(100)-oriented Ru2GaP surface (P21), film thickness 14.1 Å | DFT (PBEsol) | calculated band gap: 0.00 eV
(11-20)-oriented ZnPtAs2 surface (R3m), film thickness 4.0 Å | DFT (PBE) | calculated band gap: 0.40 eV
MoSe2, two-dimensional (2D) nanosheet | GFN1-xTB (tight binding) | calculated band gap: 1.30 eV
SnHf2O6 (C222) | RPBE | calculated band gap: 3.45 eV
Hg2ZnTe3 (Imm2), (010) surface, 13.8 Å film | HSEsol | calculated band gap: 1.13 eV
(100)-oriented Ba4BiSb surface (I4mm), film thickness 8.0 Å | DFT (PBE) | calculated band gap: 0.00 eV
Zn2SSe (Cm) | DFT (PBE) | calculated band gap: 1.96 eV
stishovite (SiO2) (P42/mnm), (110) face, film thickness 11.9 Å | HSE06@PBE | calculated band gap: 6.00 eV [observed: bulk SiO2 (P42/mnm): optical gap 8.75 eV (single crystal, 290 K, optical absorption threshold)]
In2GaAlAs4 (Cm), (010) surface, 10.5 Å film | MS2 | calculated band gap: 1.05 eV
(010)-oriented CSi7 surface (Cm), film thickness 3.6 Å | PW91 | calculated band gap: 0.72 eV
Mg3Zn2O5 (Immm) | PBE0@PBE | calculated band gap: 4.90 eV
Co2CuAu3In6 (P2/m) | DFT (PBEsol) | calculated band gap: 0.00 eV
NaSbO2 (C2/c) | HSE06@PBE | calculated band gap: 2.27 eV
corundum-type In2O3 (R-3c), (0001) surface, 12.3 Å film | HSE06@PBE | calculated band gap: 2.68 eV [observed: bulk In2O3 (corundum type, R-3c): band gap 3.0 eV (approximate)]
(10-10)-oriented wurtzite InAs surface (P63mc), film thickness 14.9 Å | vdW-DF-cx | calculated band gap: 0.39 eV [observed: InAs (wurtzite, P63mc): band gap 0.48 eV (nanostructure, 10 K, polarized photocurrent spectroscopy)]
Zr2N2ClBr (R3m) | PBE+D3(BJ) | calculated band gap: 1.60 eV